Computed values

Compound	Symmetry	System	Functional	Remark	Result	measured
AsSeCl	P3m1	+1.5% biaxial strain in the (0001) plane	HSE06+D3	-	unit-cell edge length a 3.751 Å; c lattice constant 6.100 Å; density 4.230 g cm⁻³; mean nearest-neighbor separation 2.625 Å; minimum first-shell coordination distance d_min of Se 2.586 Å; longest center-to-vertex distance in the Se coordination polyhedron 2.586 Å	-
ordered Sc₀.₅In₀.₅N	Pmmn, #59	at 6 GPa	r²SCAN	-	unit-cell edge length a 3.231 Å; length of lattice vector b 4.552 Å; c lattice constant 6.386 Å; density 6.641 g cm⁻³; mean nearest-neighbor separation 2.237 Å; minimum first-shell coordination distance d_min of N 2.208 Å	-
Al1 Ga2 P3	I4̄m2, #119	-	r²SCAN	-	unit-cell edge length a 3.860 Å; c lattice constant 16.36 Å; density 3.535 g cm⁻³; mean nearest-neighbor separation 2.362 Å; minimum first-shell coordination distance d_min of Al 2.362 Å; longest center-to-vertex distance in the Al coordination polyhedron 2.362 Å	-
BaIrF₆ (barium hexafluoroiridate(IV))	R3̄m, #166	ε_biax = -1.5% in the (112̄0) plane	r²SCAN	-	unit-cell edge length a 7.444 Å; c lattice constant 7.141 Å; density 6.346 g cm⁻³; mean nearest-neighbor separation 2.036 Å; minimum first-shell coordination distance d_min of Ba 2.717 Å; longest center-to-vertex distance in the Ba coordination polyhedron 2.841 Å	-
Cl3 Cu1	C2/m, #12	-	r2SCAN+D3(BJ)	-	unit-cell edge length a 5.953 Å; length of lattice vector b 10.28 Å; c lattice constant 5.975 Å; density 3.258 g cm⁻³; mean nearest-neighbor separation 2.328 Å; ∠(a, c) of the conventional cell 108.7 deg	-
O8 Si2 Ti1 W1	Imm2, #44	-	r²SCAN	doubtful: two programs disagree under PBEsol	unit-cell edge length a 6.109 Å	-
Ca2 N2 Y1	C2/m, #12	-	r²SCAN	-	unit-cell edge length a 6.104 Å; length of lattice vector b 3.520 Å; c lattice constant 9.519 Å; density 3.275 g cm⁻³; mean nearest-neighbor separation 2.406 Å; mean separation ⟨d⟩ between yttrium and its 6 closest neighbors 2.472 Å	-
ordered Cd₀.₂₅Zn₀.₇₅S	R3m, #160	at 6 GPa	r²SCAN	-	unit-cell edge length a 3.780 Å; c lattice constant 37.81 Å; density 4.650 g cm⁻³; mean nearest-neighbor separation 2.302 Å; minimum first-shell coordination distance d_min of S 2.268 Å; longest center-to-vertex distance in the S coordination polyhedron 2.461 Å	-
Be2 S4 Se1 Zn3	I4̄m2, #119	-	r²SCAN	-	unit-cell edge length a 3.691 Å; c lattice constant 26.44 Å; density 3.885 g cm⁻³; mean nearest-neighbor separation 2.247 Å; minimum first-shell coordination distance d_min of Be 2.163 Å; longest center-to-vertex distance in the Be coordination polyhedron 2.246 Å	-
β-GaS	P63/mmc	-	HSE06+D3	-	unit-cell edge length a 3.584 Å; c lattice constant 15.80 Å; density 3.848 g cm⁻³; mean nearest-neighbor separation 2.327 Å; minimum first-shell coordination distance d_min of S 2.327 Å; longest center-to-vertex distance in the S coordination polyhedron 2.327 Å	a = 3.585, c = 15.5 Å (hP8), density = 3.86 g/cm³ (298 K)
C1 F1 O3 Rb1 Sr1	P6̄m2, #187	-	r²SCAN	-	unit-cell edge length a 5.291 Å; c lattice constant 4.794 Å; density 3.602 g cm⁻³; mean nearest-neighbor separation 1.847 Å	a = 5.3, c = 4.79 Å
Mo3 Ta2 Ti1	P4/mmm, #123	-	r²SCAN	-	unit-cell edge length a 3.201 Å; c lattice constant 9.576 Å; density 11.81 g cm⁻³; mean nearest-neighbor separation 2.766 Å	-
Be1 Hg2 Te3	Cmc2₁, #36	-	r²SCAN	-	unit-cell edge length a 13.20 Å; length of lattice vector b 7.641 Å; c lattice constant 7.234 Å; density 7.220 g cm⁻³; mean nearest-neighbor separation 2.576 Å	-
Br5 Cs2 S1 Ta1	I4mm, #107	-	r²SCAN	-	unit-cell edge length a 7.544 Å; c lattice constant 11.14 Å; density 4.600 g cm⁻³; mean nearest-neighbor separation 2.780 Å	-
Ca2 Sn1 Zn1	P4/mmm, #123	-	r²SCAN	-	unit-cell edge length a 5.232 Å; c lattice constant 3.867 Å; density 4.146 g cm⁻³; mean nearest-neighbor separation 3.253 Å	-
ordered Sn₀.₁₂₅Si₀.₈₇₅	Cm, #8	ε_biax = -0.8% in the (001) plane	HSE06	-	unit-cell edge length a 12.97 Å; length of lattice vector b 3.907 Å; c lattice constant 6.864 Å; density 3.055 g cm⁻³; mean nearest-neighbor separation 2.364 Å; minimum first-shell coordination distance d_min of Sn 2.515 Å	-
chalcopyrite silver aluminum ditelluride	-	uniaxial [110] strain of +1.6%	r²SCAN	-	unit-cell edge length a 6.427 Å; c lattice constant 11.96 Å; density 5.243 g cm⁻³; mean nearest-neighbor separation 2.676 Å; minimum first-shell coordination distance d_min of Te 2.634 Å; longest center-to-vertex distance in the Te coordination polyhedron 2.814 Å	unstrained AgAlTe2 (chalcopyrite, I-42d): a = 6.309, c = 11.85 Å (298 K)
β-KrF2	P42/mnm	at 2 GPa	r2SCAN+rVV10	-	unit-cell edge length a 4.375 Å; c lattice constant 5.520 Å; density 3.829 g cm⁻³; mean nearest-neighbor separation 1.891 Å; minimum first-shell coordination distance d_min of Kr 1.891 Å; longest center-to-vertex distance in the Kr coordination polyhedron 1.891 Å	KrF2 (P42/mnm) at ambient pressure: a = 4.585, c = 5.827 Å (193 K); KrF2 (solid) at ambient pressure: density = 3.24 g/cm³ (tetragonal, calculated from lattice constants, X-ray)
Ce1 Li1 S2	R3̄m, #166	-	PBEsol	-	unit-cell edge length a 3.996 Å; c lattice constant 18.16 Å; density 4.189 g cm⁻³; mean nearest-neighbor separation 2.744 Å; mean separation ⟨d⟩ between lithium and its 6 closest neighbors 2.730 Å	-
Al1 As1 Ga1 Sb1	P3m1, #156	-	r²SCAN	-	unit-cell edge length a 4.181 Å; c lattice constant 20.52 Å; density 4.704 g cm⁻³; mean nearest-neighbor separation 2.527 Å	-
Cs1 F6 Hg1 Y1	P312, #149	uniaxial [0001] strain of +1%	r²SCAN	-	unit-cell edge length a 6.130 Å; c lattice constant 6.242 Å; density 4.384 g cm⁻³; mean nearest-neighbor separation 2.294 Å; minimum first-shell coordination distance d_min of Hg 2.316 Å; longest center-to-vertex distance in the Hg coordination polyhedron 2.316 Å	-
B19 TiAu	Pmma	+1% biaxial strain in the (001) plane	r²SCAN	-	unit-cell edge length a 4.653 Å; length of lattice vector b 2.991 Å; c lattice constant 4.897 Å; density 11.93 g cm⁻³; mean nearest-neighbor separation 2.849 Å; minimum first-shell coordination distance d_min of Au 2.849 Å	TiAu (Pmma): a = 4.6, b = 2.93, c = 4.85 Å (powder, X-ray diffraction, on the paper's own axes)
Ge1 Hf1 O8 Ti2	P2/m, #10	-	HSE06	-	unit-cell edge length a 4.579 Å; length of lattice vector b 3.005 Å; c lattice constant 9.209 Å; density 6.222 g cm⁻³; mean nearest-neighbor separation 1.936 Å; ∠(a, c) of the conventional cell 90.26 deg	-
Ag4 Rh1	I4/m, #87	uniaxial [001] strain of -1.2%	r²SCAN	-	unit-cell edge length a 6.394 Å; c lattice constant 4.021 Å; density 10.79 g cm⁻³; mean nearest-neighbor separation 2.833 Å; minimum first-shell coordination distance d_min of Rh 2.843 Å; longest center-to-vertex distance in the Rh coordination polyhedron 2.858 Å	-
Ga2AlB2N5	Imm2	at 6 GPa	r2SCAN+rVV10	-	unit-cell edge length a 2.862 Å; length of lattice vector b 14.33 Å; c lattice constant 4.173 Å; density 5.006 g cm⁻³; mean nearest-neighbor separation 1.678 Å; minimum first-shell coordination distance d_min of Al 1.858 Å	-
Au2SnGeAs2	P1	-	PBEsol	-	unit-cell edge length a 4.941 Å; length of lattice vector b 4.945 Å; c lattice constant 6.464 Å; density 8.892 g cm⁻³; mean nearest-neighbor separation 2.505 Å	-
Ba2 La1 O6 Ta1	R3̄, #148	ε_biax = -2% in the (0001) plane	r²SCAN	-	unit-cell edge length a 6.033 Å; c lattice constant 15.17 Å; density 7.192 g cm⁻³; mean nearest-neighbor separation 2.167 Å; minimum first-shell coordination distance d_min of O 1.992 Å; longest center-to-vertex distance in the O coordination polyhedron 1.992 Å	-
InAl3P3As	Amm2	at 0.5 GPa	r²SCAN	-	unit-cell edge length a 3.964 Å; length of lattice vector b 7.960 Å; c lattice constant 11.22 Å; density 3.410 g cm⁻³; mean nearest-neighbor separation 2.408 Å; minimum first-shell coordination distance d_min of As 2.408 Å	-
In5GaSe3S3	P3m1	-	r2SCAN+D3(BJ)	-	unit-cell edge length a 3.900 Å; c lattice constant 24.69 Å; density 4.989 g cm⁻³; mean nearest-neighbor separation 2.553 Å; minimum first-shell coordination distance d_min of In 2.526 Å; longest center-to-vertex distance in the In coordination polyhedron 2.792 Å	-
Ge3 Si2 Sn1	P3m1, #156	-	PBEsol	-	unit-cell edge length a 4.049 Å; c lattice constant 9.971 Å; density 4.607 g cm⁻³; mean nearest-neighbor separation 2.448 Å; minimum first-shell coordination distance d_min of Si 2.407 Å; longest center-to-vertex distance in the Si coordination polyhedron 2.595 Å	-
β-divanadium pentoxide	-	-	r2SCAN+D3(BJ)	-	unit-cell edge length a 6.267 Å; length of lattice vector b 3.535 Å; c lattice constant 7.088 Å; density 3.847 g cm⁻³; mean nearest-neighbor separation 1.688 Å; ∠(a, c) of the conventional cell 90.38 deg	a = 7.114 Å (beta, monoclinic high-pressure polymorph, powder, crystal structure data from earlier work, on the paper's own axes); V2O5 (orthorhombic, Pmmn): density = 3.36 g/cm³
O1 S1 Sb1	I4/mmm, #139	uniaxial [110] strain of +1%	r²SCAN	-	unit-cell edge length a 3.841 Å; c lattice constant 14.30 Å; density 5.347 g cm⁻³; mean nearest-neighbor separation 2.204 Å; minimum first-shell coordination distance d_min of O 2.279 Å; longest center-to-vertex distance in the O coordination polyhedron 2.279 Å	-